Computed values

Task: estimate the PET-OMat-S (machine-learned potential) result for Zn₂AsBr in #160 (remark: doubtful: it relaxed to a cell whose proportions differ from the given one's by over 8%).
Answer: modulus of rigidity (Hill average) 15.50 GPa, modulus of elasticity (Hill average) 38.31 GPa, single-crystal elastic constant C11 70.80 GPa, single-crystal elastic constant C12 34.66 GPa, single-crystal elastic constant C13 5.06 GPa and single-crystal elastic constant C33 26.30 GPa

Q: What does DFT (LDA) give for AlAs (aluminium arsenide)?
A: The modulus of rigidity (Hill average) is 40.76 GPa, the modulus of elasticity (Hill average) is 103.6 GPa, the single-crystal elastic constant C11 is 111.8 GPa, the single-crystal elastic constant C12 is 57.09 GPa and the single-crystal elastic constant C44 is 53.23 GPa.
Measurements on it find a shear modulus of 42.4 GPa, a Young's modulus of 116 GPa, a C11 of 119.3 GPa (zinc blende, 300 K), a C12 of 57.2 GPa (zinc blende, 300 K) and a C44 of 59.9 GPa (zinc blende, 77 K).

Task: estimate the PET-OMAD-S (machine-learned potential) result for Sn₄Si₃C in #6.
Answer: modulus of rigidity (Hill average) 29.49 GPa and modulus of elasticity (Hill average) 75.78 GPa

Q: What does MACE-MPA-0 (machine-learned potential) give for Rb2AuSbI6 in P4/mmm?
A: The modulus of rigidity (Hill average) is 5.96 GPa, the modulus of elasticity (Hill average) is 15.90 GPa, the single-crystal elastic constant C11 is 46.68 GPa, the single-crystal elastic constant C12 is 10.93 GPa, the single-crystal elastic constant C13 is 11.24 GPa and the single-crystal elastic constant C33 is 12.59 GPa.

Task: estimate the MACE-MPA-0 (machine-learned potential) result for Sc₂GaN₃ in #187.
Answer: modulus of rigidity (Hill average) 69.18 GPa, modulus of elasticity (Hill average) 179.3 GPa, VRH Poisson's ratio 0.296, longitudinal wave velocity of the polycrystalline aggregate 7.392 km s⁻¹, polycrystalline transverse sound velocity 3.980 km s⁻¹ and Debye temperature from elastic wave velocities 565.8 K

Task: estimate the GFN1-xTB (tight binding) result for InN (indium mononitride) in #187 (remark: doubtful: the cell is unstable against strain in DFT).
Answer: modulus of rigidity (Hill average) 23.19 GPa, modulus of elasticity (Hill average) 64.81 GPa and VRH Poisson's ratio 0.398

Task: estimate the PET-OMAD-S (machine-learned potential) result for In₂PbP₂ in #63.
Answer: modulus of rigidity (Hill average) 16.05 GPa and modulus of elasticity (Hill average) 42.89 GPa

Q: What does DFT-PBE give for HgCd₃S₃Se in #156?
A: The modulus of rigidity (Hill average) is 15.83 GPa, the modulus of elasticity (Hill average) is 42.99 GPa, the single-crystal elastic constant C11 is 72.82 GPa, the single-crystal elastic constant C12 is 42.91 GPa, the single-crystal elastic constant C13 is 35.05 GPa and the single-crystal elastic constant C33 is 82.27 GPa.

Q: What does PET-OMAD-S (machine-learned potential) give for MoZr5N6 in P-6m2?
A: The modulus of rigidity (Hill average) is 129.2 GPa, the modulus of elasticity (Hill average) is 329.6 GPa, the single-crystal elastic constant C11 is 421.8 GPa, the single-crystal elastic constant C12 is 154.5 GPa, the single-crystal elastic constant C13 is 158.5 GPa and the single-crystal elastic constant C33 is 418.6 GPa.

Q: What does DFT-PBE give for GaAlP₂ in #115?
A: The modulus of rigidity (Hill average) is 49.11 GPa, the modulus of elasticity (Hill average) is 122.2 GPa, the single-crystal elastic constant C11 is 154.2 GPa, the single-crystal elastic constant C12 is 28.34 GPa and the single-crystal elastic constant C13 is 56.81 GPa.

Task: estimate the EAM (force field) result for Pt₃Cu₅ in #10.
Answer: modulus of rigidity (Hill average) 46.37 GPa, modulus of elasticity (Hill average) 127.2 GPa, VRH Poisson's ratio 0.372, longitudinal wave velocity of the polycrystalline aggregate 3.872 km s⁻¹, polycrystalline transverse sound velocity 1.747 km s⁻¹ and Debye temperature from elastic wave velocities 253.9 K

Task: estimate the PET-MAD-S 1.6+D3(BJ) (machine-learned potential) result for B₇P₃Sb₄ in #160.
Answer: modulus of rigidity (Hill average) 104.7 GPa, modulus of elasticity (Hill average) 248.9 GPa, single-crystal elastic constant C11 278.9 GPa, single-crystal elastic constant C12 66.59 GPa, single-crystal elastic constant C13 44.84 GPa and single-crystal elastic constant C33 329.5 GPa

Q: What does PET-MAD-S 1.6 (machine-learned potential) give for B₃NPAs in #156?
A: The modulus of rigidity (Hill average) is 102.7 GPa, the modulus of elasticity (Hill average) is 260.8 GPa, the single-crystal elastic constant C11 is 293.2 GPa, the single-crystal elastic constant C12 is 177.1 GPa, the single-crystal elastic constant C13 is 66.20 GPa and the single-crystal elastic constant C33 is 502.1 GPa.

Q: What does PET-OMat-S (machine-learned potential) give for Zn₃HgS₂Se₂ in #25?
A: The modulus of rigidity (Hill average) is 25.16 GPa and the modulus of elasticity (Hill average) is 65.75 GPa.

Q: What does PET-OMat-S (machine-learned potential) give for Ni4Al3Sn in Im-3m?
A: The modulus of rigidity (Hill average) is 57.84 GPa, the modulus of elasticity (Hill average) is 153.6 GPa, the single-crystal elastic constant C11 is 186.9 GPa, the single-crystal elastic constant C12 is 129.8 GPa, the single-crystal elastic constant C44 is 92.44 GPa and the VRH Poisson's ratio is 0.328.

Q: What does MACE-MPA-0 (machine-learned potential) give for Mn₄GaAlC₂ in #187?
A: The modulus of rigidity (Hill average) is 83.75 GPa, the modulus of elasticity (Hill average) is 204.9 GPa, the single-crystal elastic constant C11 is 254.1 GPa, the single-crystal elastic constant C12 is 63.92 GPa, the single-crystal elastic constant C13 is 68.84 GPa and the single-crystal elastic constant C33 is 203.3 GPa.

Task: estimate the DFT-PBEsol result for NaBiTi2O6 in P4mm.
Answer: modulus of rigidity (Hill average) 33.80 GPa, modulus of elasticity (Hill average) 88.99 GPa, energy per atom referenced to the C2/m structure -46.27 meV atom⁻¹, VRH Poisson's ratio 0.317 and longitudinal wave velocity of the polycrystalline aggregate 4.672 km s⁻¹

Q: What does PET-MAD-S 1.6 (machine-learned potential) give for Nb3AsP2 in Cm (Cm order with 25% unlike pairs)?
A: The modulus of rigidity (Hill average) is 97.39 GPa, the modulus of elasticity (Hill average) is 244.1 GPa, the VRH Poisson's ratio is 0.253, the longitudinal wave velocity of the polycrystalline aggregate is 6.501 km s⁻¹, the polycrystalline transverse sound velocity is 3.737 km s⁻¹ and the Debye temperature from elastic wave velocities is 485.4 K.

Task: estimate the PET-OMat-S (machine-learned potential) result for NbSiC₂ in #156.
Answer: modulus of rigidity (Hill average) 55.87 GPa, modulus of elasticity (Hill average) 152.3 GPa, single-crystal elastic constant C11 313.4 GPa, single-crystal elastic constant C12 111.2 GPa, single-crystal elastic constant C13 109.7 GPa and single-crystal elastic constant C33 387.6 GPa

Task: estimate the PET-OMat-S (machine-learned potential) result for KYCr₂O₆ in #123.
Answer: modulus of rigidity (Hill average) 60.84 GPa, modulus of elasticity (Hill average) 161.6 GPa, single-crystal elastic constant C11 182.6 GPa, single-crystal elastic constant C12 152.3 GPa, single-crystal elastic constant C13 108.6 GPa and single-crystal elastic constant C33 320.3 GPa

Q: What does SevenNet-l3i5+D3(BJ) (machine-learned potential) give for Ti2N2S in Cmc21?
A: The modulus of rigidity (Hill average) is 16.43 GPa, the modulus of elasticity (Hill average) is 43.16 GPa, the VRH Poisson's ratio is 0.314, the longitudinal wave velocity of the polycrystalline aggregate is 4.443 km s⁻¹, the polycrystalline transverse sound velocity is 2.316 km s⁻¹ and the Debye temperature from elastic wave velocities is 300.7 K.

Task: estimate the DFT-r2SCAN result for CdZnTe₂ in #156.
Answer: modulus of rigidity (Hill average) 18.24 GPa, modulus of elasticity (Hill average) 48.05 GPa, single-crystal elastic constant C11 67.48 GPa, single-crystal elastic constant C12 32.66 GPa and single-crystal elastic constant C13 26.64 GPa

Task: estimate the PET-MAD-S 1.6 (machine-learned potential) result for rock-salt columbium carbide.
Answer: modulus of rigidity (Hill average) 104.5 GPa, modulus of elasticity (Hill average) 269.5 GPa, single-crystal elastic constant C11 495.4 GPa, single-crystal elastic constant C12 71.99 GPa and single-crystal elastic constant C44 62.39 GPa
In the lab, it shows a shear modulus of 182 GPa, a Young's modulus of 580 GPa, a C11 of 620 GPa (rock salt, single crystal), a C12 of 200 GPa (rock salt, single crystal) and a C44 of 150 GPa (rock salt, single crystal).

Q: What does DFT-PBEsol give for cubic SrTiO3 in Pm-3m (on the lattice of CaTiO3)?
A: The modulus of rigidity (Hill average) is 131.0 GPa, the modulus of elasticity (Hill average) is 327.9 GPa, the single-crystal elastic constant C11 is 415.4 GPa, the single-crystal elastic constant C12 is 122.6 GPa and the single-crystal elastic constant C44 is 121.6 GPa.
In the lab, unstrained SrTiO3 (Pm-3m) shows a Young's modulus of 285 GPa, a C11 of 318 GPa (single crystal) and a C44 of 123.6 GPa (single crystal, 293 K, ultrasonic). In the lab, unstrained SrTiO3 (cubic, Pm-3m) shows a C12 of 100.64 GPa (single crystal, 298 K). In the lab, unstrained SrTiO3 (perovskite, cubic, Pm-3m) shows a shear modulus of 116.78 GPa (298 K, Hill average of single-crystal constants, ultrasonic pulse).

Q: What does MACE-MPA-0 (machine-learned potential) give for SrZnAl2As in P3m1?
A: The modulus of rigidity (Hill average) is 8.71 GPa, the modulus of elasticity (Hill average) is 24.38 GPa, the single-crystal elastic constant C11 is 59.70 GPa, the single-crystal elastic constant C12 is 29.31 GPa, the single-crystal elastic constant C13 is 29.74 GPa and the single-crystal elastic constant C33 is 64.98 GPa.

Task: estimate the PET-OMat-S (machine-learned potential) result for Mg₂ZnN₂ in #139.
Answer: modulus of rigidity (Hill average) 59.46 GPa, modulus of elasticity (Hill average) 150.6 GPa, single-crystal elastic constant C11 238.6 GPa, single-crystal elastic constant C12 -0.15 GPa, single-crystal elastic constant C13 45.86 GPa and single-crystal elastic constant C33 334.8 GPa

Task: estimate the PET-MAD-S 1.6 (machine-learned potential) result for ZnTlGe in #186.
Answer: modulus of rigidity (Hill average) 9.65 GPa, modulus of elasticity (Hill average) 26.91 GPa, single-crystal elastic constant C11 82.70 GPa, single-crystal elastic constant C12 38.46 GPa, single-crystal elastic constant C13 21.32 GPa and single-crystal elastic constant C33 63.36 GPa

Q: What does DFT-PBEsol give for beta-tritin tetranitride?
A: The modulus of rigidity (Hill average) is 32.12 GPa, the modulus of elasticity (Hill average) is 88.07 GPa, the single-crystal elastic constant C11 is 143.0 GPa, the single-crystal elastic constant C12 is 106.4 GPa, the single-crystal elastic constant C13 is 69.95 GPa and the single-crystal elastic constant C33 is 256.6 GPa.
Measurements on Sn3N4 (γ, spinel, Fd-3m) find a shear modulus of 64 GPa (nanoindentation).

Task: estimate the CHGNet 0.3.0 (machine-learned potential) result for Nb (columbium).
Answer: modulus of rigidity (Hill average) 9.69 GPa, modulus of elasticity (Hill average) 28.37 GPa, single-crystal elastic constant C11 163.4 GPa, single-crystal elastic constant C12 115.9 GPa, single-crystal elastic constant C44 4.78 GPa and VRH Poisson's ratio 0.464
As measured, it has a shear modulus of 37.2 GPa (293 K), a Young's modulus of 103 GPa (bcc, 298 K), a C11 of 246 GPa (single crystal, 300 K), a C12 of 139 GPa (bcc, single crystal), a C44 of 29 GPa (bcc, single crystal, 300 K, adiabatic) and a Poisson's ratio of 0.38 (annealed).

Q: What does SevenNet-0 (machine-learned potential) give for CdZn₄O₅ in #160?
A: The modulus of rigidity (Hill average) is 30.55 GPa, the modulus of elasticity (Hill average) is 84.46 GPa, the single-crystal elastic constant C11 is 170.9 GPa, the single-crystal elastic constant C12 is 92.69 GPa, the single-crystal elastic constant C13 is 86.53 GPa and the single-crystal elastic constant C33 is 208.0 GPa.

Q: What does PET-OMat-S (machine-learned potential) give for CrTiWN₃ in #156?
A: The modulus of rigidity (Hill average) is 92.41 GPa, the modulus of elasticity (Hill average) is 249.2 GPa, the single-crystal elastic constant C11 is 416.9 GPa, the single-crystal elastic constant C12 is 182.9 GPa, the single-crystal elastic constant C13 is 225.5 GPa and the single-crystal elastic constant C33 is 363.5 GPa.

Task: estimate the PET-OMAD-S (machine-learned potential) result for TaNb₂P₃ in #187.
Answer: modulus of rigidity (Hill average) 104.6 GPa, modulus of elasticity (Hill average) 263.5 GPa, single-crystal elastic constant C11 248.8 GPa, single-crystal elastic constant C12 109.8 GPa, single-crystal elastic constant C13 151.6 GPa and single-crystal elastic constant C33 371.9 GPa